First-principles data

## Ca2LaY5Te8 (space group P4/mmm)
r2SCAN+rVV10 results
ΔEf: -1.65 eV/atom

## MgB2N2 (space group R-3m, no. 166)
GW (G₀W₀@r2SCAN) results
calculated band-gap energy: 3.69 eV

## Ga2CuF7 (space group C2/c, no. 15)
r2SCAN+D4 results
ΔEf: -2.54 eV/atom

## beta-ThSi2, (10-11) slab
DFT (r2SCAN) results
work function Φ: 3.78 eV

## Os2ScB (space group Cmcm, no. 63)
r2SCAN, with independent particles results
k (film, λ = 365 nm): 2.77
optical constant n of the film at a wavelength of 365 nm: 3.76

## Na8SrCaFe6P8O32 (space group P-1, no. 2)
r2SCAN+U, with HSE06's ε∞ results
static εr: 10.6

## Sc4O5 (space group I4/m)
DFT (PBEsol) results
total magnetic moment per atom: 0.00 Bohr magnetons per atom

## GaInSe3 (space group P61, no. 169)
r2SCAN+rVV10 results
volume per atom: 26.6 Å³ per atom

## GaIn3O6 (space group R3, no. 146)
hybrid DFT (HSE06) results
volume per atom: 11.8 Å³ per atom

## AlOF (space group Cmcm, no. 63), (121) slab
DFT (r2SCAN) results
surface energy γ: 1.18 J m⁻²

## Bi2SrNa4 (space group R-3m, no. 166)
HSE06+D3 results
calculated min. direct gap: 0.67 eV
mass density: 4.94 g/cm^3
energy relative to competing phases: 38 meV atom⁻¹

## BeCN2 (space group I-42d, no. 122)
DD-r2SCANH results
excess of the smallest direct bandgap over the fundamental bandgap at the DD-r2SCANH level: 0.06 eV

## ZnAl2SnP4 (space group I-4), temperature: 300, mass of: Al, mass: 69.7
Boltzmann equation in r2SCAN+rVV10, with Al's mass set to 69.7 results
coherence fraction κC/(κP + κC) at 300 K from r2SCAN BTE calculations with one element's mass modified: 0.16 %
four-phonon scattering fraction for heat-carrying modes at 300 K from the Boltzmann transport equation with r2SCAN and an altered atomic mass for one element: 11.4 %
κ-weighted median phonon MFP at 300 K with mass substitution on one element (Boltzmann transport, r2SCAN meta-GGA): 496.3 nm
κL along a at 300 K (BTE, r2SCAN, one element's mass modified): 44.83 W m-1 K-1
κL along b at 300 K (r2SCAN, phonon BTE, modified mass for one element): 44.83 W m-1 K-1
phonon thermal conductivity in the c direction at 300 K from the BTE with r2SCAN force constants and one element assigned a different mass: 42.61 W m-1 K-1

## Na6ZnO4 (space group P63mc), (10-10) surface
DFT (r2SCAN) results
surface energy γ: 0.54 J m⁻²

## Cu3Ge15O26 (space group Pm)
DFT (r2SCAN) results
ΔEf: -1.56 eV/atom

## Ca6CBi2 (space group Fm-3m, no. 225), temperature: 900, bands: hse06, carriers: electrons, doping: 19
r2SCAN's bands fitted to HSE06's (with spin-orbit coupling) results
HSE06 band gap of the underlying bands, including spin–orbit coupling: 0.76 eV

## double perovskite ScBa2SbO6
DFT (r2SCAN) results
mass density: 6.42 g/cm^3
energy relative to competing phases: -126 meV atom⁻¹
cohesive energy Ec: 5.72 eV/atom
experiment: ScBa2SbO6 (tetragonal): density = 6.54 g/cm³

## ThZn3Ag2Te2O12 (space group I41/acd, no. 142), (100) slab
DFT (r2SCAN) results
remark: may be polar
surface energy γ: 1.12 J m⁻²

## V2Ag2Te3 (space group P63/mmc, no. 194)
DFT (r2SCAN) results
mass density: 7.03 g/cm^3
energy relative to competing phases: 67 meV atom⁻¹
cohesive energy Ec: 3.47 eV/atom

## ZnPr2Sb4 (space group P-4m2, no. 115)
DFT (r2SCAN) results
remark: 4f levels left out
calculated band-gap energy: 0.00 eV

## SrTeO3 (space group P21/c, no. 14)
r2SCANh results
volume per atom: 17.0 Å³ per atom
experiment: SrTeO3 (C2): volume = 17.89 Å³/atom (295 K, diffraction)

## PdO2 (space group P-3m1, no. 164)
hybrid DFT (HSE06) results
calculated min. direct gap: 3.03 eV
calculated fundamental gap including spin–orbit effects: 2.59 eV

## Ni5GeO8 (space group R-3m, no. 166)
r2SCAN+U results
volume per atom: 10.0 Å³ per atom

## Be10O7N2 (space group P3m1, no. 156)
DFT (r2SCAN) results
total magnetic moment per atom: 0.00 Bohr magnetons per atom

## AuCuDy (space group I4mm, no. 107)
DFT (PBEsol) results
mass density: 12.62 g/cm^3
total DOS at the Fermi energy: 0.37 per eV per atom

## AlCa2SbO6 (space group P21/c, no. 14)
hybrid DFT (HSE06) results
calculated band-gap energy: 5.14 eV

## Ni2Si (space group Pnma, no. 62)
r2SCAN, harmonic results
lowest optical phonon frequency ω_opt(Γ) in r2SCAN (< 0 if imaginary): 111 cm⁻¹
highest Γ-point phonon frequency without LO-TO splitting (r2SCAN): 398 cm⁻¹
lowest cell-doubling phonon frequency (r2SCAN, negative if imaginary): 66 cm⁻¹
largest imaginary phonon frequency (r2SCAN, given as negative, 0 if none): 0 cm⁻¹
phonon cutoff frequency from r2SCAN: 415 cm⁻¹
mode-averaged phonon frequency ω_avg from the r2SCAN meta-GGA: 241 cm⁻¹

## GeSe2O8 (space group P-3, no. 147)
r2SCAN+D4 results
B0: 40 GPa

## Zn4KAs2P (space group R-3m, no. 166), (10-14) slab
r2SCAN+rVV10 results
surface energy γ: 0.41 J m⁻²

## VCsN2 (space group C2/c, no. 15), (130) slab
DFT (r2SCAN) results
surface energy γ: 0.30 J m⁻²

## Bi2Sn2Se5 (space group P-3m1)
DFT (r2SCAN) results
ΔEf: -0.42 eV/atom

## AlCu2Tb (space group Fm-3m, no. 225)
anisotropic Eliashberg theory in r2SCAN results
superconducting transition temperature from anisotropic Eliashberg theory with the r2SCAN functional: 0.9 K